Experimentally, SiO2 (P41212) has a formation enthalpy of -908.35 kJ/mol (low cristobalite, 298.15 K). alpha-cristobalite silica was studied in r2SCAN+rVV10, where its heat of formation equals -3.04 eV per atom. Within HSE06, (NH4)6Tl3Mg8RuF27 (R-3) is found to have a heat of formation of -1.98 eV per atom. Within r2SCAN+rVV10, Cs6Ag3Ta2AsTe4S8 (Fddd) is found to have a heat of formation of -1.01 eV per atom. BaMgNi3O8 (R-3m) was studied in r2SCAN+U, where its heat of formation equals -1.53 eV per atom. Within r2SCAN, Ta3Ag (C2/m) is found to have a heat of formation of 0.08 eV per atom. Within r2SCAN+rVV10, ThNi3 (Cmcm) is found to have a heat of formation of -0.24 eV per atom. Fe7Ni16B6 (I4/mmm) was studied in r2SCAN, where its heat of formation equals -0.21 eV per atom. Mg9CdZn10O20 (Pm) was studied in r2SCAN+rVV10, where its heat of formation equals -2.21 eV per atom. magnesium orthotellurate (Mg3TeO6) (Ia-3) was studied in HSE06, where its heat of formation equals -2.15 eV per atom. Experimentally, Si3N4 (P31c) has a formation enthalpy of -828.7 kJ/mol (powder, 298.15 K, fluorine combustion calorimetry). alpha-silicon nitride (P31c) was studied in HSE06, where its heat of formation equals -1.19 eV per atom. Within HSE06, Cu2GaAlS4 (I-4) is found to have a heat of formation of -0.86 eV per atom. Within r2SCAN, Tb6N5 (P-3m1) (non-spin-polarized) is found to have a heat of formation of -1.76 eV per atom.